r2SCAN+D3(BJ)-ATM predicts that neutral Ta on the Ti site (TaTi) in TiTaAlC [P6₃mc] (supercell of 32 atoms) has a mean density of states in a window of roughly ±0.4 eV centred on EF of 0.314 states/eV per atom.
PBEsol predicts that a (100) slab of FeMoSi₂ [P2₁] (13.9 Å slab) has a net magnetization of 0.20 Bohr magnetons per atom.
PBE predicts that a (112̄0) slab of ordered Hf₀.₅Zr₀.₅N [P6̄m2] (9.5 Å slab) has an electron work function of 3.83 eV.
PBEsol predicts that the (100) surface of In3PAs2 [Imm2] (8.5 Å film) has an E_vac − E_VBM of 5.02 eV.
PBEsol gives a (001) slab of HfMoSi [Pnma] (8.1 Å slab) a mean density of states in a window of roughly ±0.2 eV centred on EF of 0.616 states/eV per atom.
HSE06@PBE gives a neutral F interstitial in CsTlSnF6 [P3m1] (27-atom cell) a calculated maximum gap around the Fermi energy of 3.345 eV, a calculated ε(lowest unoccupied) − ε(highest occupied) of 1.358 eV, a cell spin magnetic moment of 1 μ_B and a largest atomic spin magnetic moment of 0.291 μ_B.
vdW-DF-cx gives a 2D sheet of HfSSe [P6₃mc] (1 layer thick) a calculated energy band gap of 0.88 eV.
PBE predicts that the (100) surface of BaSrHfZrO6 [I-4] (8.8 Å film) has a surface energy γ of 1.11 J m-2.
HSE06@PBE predicts that the (010) surface of Na2ZnGeO4 [C2/m] (6.1 Å film) has an electron affinity (EA) of 2.63 eV.
LDA gives a sheet of GeTiO3 [R-3] (2 layers) a calculated direct gap Eg,dir of 1.735 eV.
PBEsol predicts that a (100) slab of ThSbTe [P4/nmm] (8.8 Å slab) has an electron affinity (EA) of 3.95 eV.
PBE+D3 predicts that Si substituting for Al (site 3 of 3) in GaAl7As8 [P-4m2] (1 in 14) (remark: doubtful) has a cell spin magnetic moment of 0.000 μ_B and a largest atomic spin magnetic moment of 0.000 μ_B.
r2SCAN+rVV10 predicts that the neutral Mn vacancy (VMn) in MnCl₂ [Ccce] (supercell of 24 atoms) has a cell spin magnetic moment of 3 μ_B and a largest atomic spin magnetic moment of 4.424 μ_B.
r2SCAN predicts that As-site Si (SiAs) (site 1 of 2) in ordered InP₀.₆As₀.₄ [Cm] (dopant: Si, 25%) has a calculated maximum gap around the Fermi energy of 0.491 eV and a calculated ε(lowest unoccupied) − ε(highest occupied) of 0.000 eV. Experiment gives InP0.6As0.4 (alloy, F-43m) a band gap of 0.93 eV (film, 4 K, photoluminescence).
PBEsol gives ordered Sc₀.₅In₀.₅N [P4/mmm] a calculated energy band gap of 0.58 eV.
PBE predicts that the neutral O vacancy (VO) (site 6 of 6) in Pb₃ZrTi₂O₉ [P4mm] (supercell of 30 atoms) has an average outward breathing displacement of the defect's nearest neighbours of 0.086 Å and a largest displacement of a host atom of 0.086 Å.
PBE0@PBE gives a (112̄0) slab of GaAl₂PAs₂ [P3m1] (7.9 Å slab) a calculated energy band gap of 2.44 eV.
revPBE predicts that a (101̄0) slab of Ta₂VC₃ [P3̄m1] (10.8 Å slab) has a mean density of states in a window of roughly ±0.2 eV centred on EF of 0.370 states/eV per atom.
PBEsol predicts that HfO₂ [Pca2₁] (remark: doubtful: it includes the strain energy of another functional's geometry) has a formation energy of -3.64 eV/atom. In experiments on HfO2 (monoclinic, P21/c), the formation enthalpy is -3.93 eV/atom (298 K).
MACE-MPA-0 (machine-learned potential) gives Bi₂O₂S [I4/mmm] a cell volume per atom of 17.9 Å³ per atom.
PBEsol predicts that a (010) slab of FeNiB₂ [Pmc2₁] (7.8 Å slab) has an average nearest-neighbor distance of 1.908 Å, a geometric slab thickness excluding atomic radii of 6.675 Å and a minimum atomic pair distance r_min of 1.693 Å.
PBE predicts that a (112̄0) slab of ordered Mg₀.₅Zn₀.₅Te [P3m1] (11.2 Å slab) has an electron affinity (EA) of 3.53 eV.
PBE+D3(BJ) gives neutral P on the Ge site (PGe) in chalcopyrite ZnGeP₂ (supercell of 32 atoms) a calculated maximum gap around the Fermi energy of 0.694 eV and a calculated ε(lowest unoccupied) − ε(highest occupied) of 0.000 eV. Experiment gives undoped ZnGeP2 (I-42d) a band gap of 2.2 eV.
PBE predicts that a (112̄0) slab of ordered AlP₀.₅As₀.₅ [R3m] (4.0 Å slab) has an E_vac − E_VBM of 5.82 eV.
PBEsol gives a (110) slab of RhPtPb₄ [Cmme] (10.1 Å slab) an electron work function of 4.07 eV.
PBE predicts that TiHfCN [P4/mmm] has a K0 of 257 GPa.
LDA predicts that a (100) slab of Li₂Bi₂Se₃S [Imm2] (11.2 Å slab) has an average nearest-neighbor distance of 2.630 Å, a geometric slab thickness excluding atomic radii of 8.630 Å and a minimum atomic pair distance r_min of 2.528 Å.
PBEsol predicts that vanadium-site Sc (Sc(V)) in Hf₂VTiSi₄ [Pm] (1 of 4 replaced) has a lattice constant a of 5.083 Å, a lattice constant b of 3.685 Å, a unit cell dimension c of 6.639 Å, a ⟨dNN⟩ (dopant site, 7-fold coordination) of 2.703 Å and a volumetric strain based on volume per atom of 1.623 %.
LDA gives a neutral H interstitial defect (Hᵢ) in CoNiSi₄ [P4/mmm] (supercell of 24 atoms) a mean density of states in a window of roughly ±0.4 eV centred on EF of 0.168 states/eV per atom.
HSE06@PBE predicts that a (110) slab of CaSO₄ [F4̄3m] (6.0 Å slab) has an E_vac − E_VBM of 8.76 eV.
LDA predicts that a (001)-cut slab of CoFe (≈8-Å-thick layer, film plane {110} in the underlying cubic frame, outermost Fe exchanged for Ru) has a net magnetization of 0.88 Bohr magnetons per atom.
LDA predicts that MnRhP₄ [P2/m] has a formation energy of -0.70 eV/atom.